Formula; Space group; System; Functional; Remark; top zone-centre optical mode [1/cm]; experiment
Sr2Ga2Al2TeS7; Cm; -1.2% uniaxial strain along [100]; r2SCAN; without LO-TO splitting; 466; -
YNb2Ge2; I4/mmm; -; LDA; without LO-TO splitting; 290; -
L12 VPd3; -; -; r2SCAN; "not the ground state; without LO-TO splitting"; 211; -
anatase HfO2; -; -; optB88-vdW; without LO-TO splitting; 655; HfO2 (P21/c): highest zone-centre phonon 773 cm⁻¹ (Raman scattering)
CsF2; I4/mmm; -; PET-OMAD-S (machine-learned potential); "doubtful: the differences between the cells may be largely numerical noise or rounding; without LO-TO splitting"; 367; -
In3GaB2P6; P3m1; fixed In3GaB2As6 cell; PET-OMat-S+D3(BJ) (machine-learned potential); without LO-TO splitting; 683; -
ZnN6; P21/c; uniaxially strained by +0.75% along [010]; PET-OMAD-S+D3(BJ) (machine-learned potential); without LO-TO splitting; 2279; -
Zr2As; P-62m; -; PET-MAD-S 1.6 (machine-learned potential); without LO-TO splitting; 264; -
Li2CaSiS4; I-42m; -; r2SCAN; without LO-TO splitting; 522; -
GeSi2; P-3m1; biaxially strained by +1.5% in the (0001) plane; r2SCAN; without LO-TO splitting; 479; -
Y2SSe2; C2/m; -; PET-MAD-S 1.6 (machine-learned potential); without LO-TO splitting; 265; -
LiCuS; P63/mmc; -; r2SCAN; without LO-TO splitting; 361; -
KMg4Sb3; P4/mmm; -; LDA; without LO-TO splitting; 278; -
Pb2Sn2HgS5; Cm; -; PBEsol; without LO-TO splitting; 310; -
Pb2C; I-4m2; -; HSE06; without LO-TO splitting; 548; -
Lu3InS6; R3; -; SevenNet-0 (machine-learned potential); without LO-TO splitting; 321; -
CsCdTlCl6; P312; biaxially strained by -1.5% in the (0001) plane; PBEsol; without LO-TO splitting; 244; -
VMo3; Immm; -; HSE06; without LO-TO splitting; 303; -
Ca8SnGeP2; I4/mmm; at p = 1 GPa; r2SCAN; without LO-TO splitting; 231; -
Ta2V3Cu; R-3m; -; PBEsol; without LO-TO splitting; 357; -
AlBiO3; C2/m; -1% biaxial strain in the (001) plane; PBEsol; without LO-TO splitting; 641; -
ScKTe2; R3m; -; PBEsol; without LO-TO splitting; 241; -
InAl2NAs2; P3m1; -; PET-OMAD-S (machine-learned potential); without LO-TO splitting; 674; -
CaGaSiN; P4/nmm; -; PET-OMAD-S (machine-learned potential); without LO-TO splitting; 955; -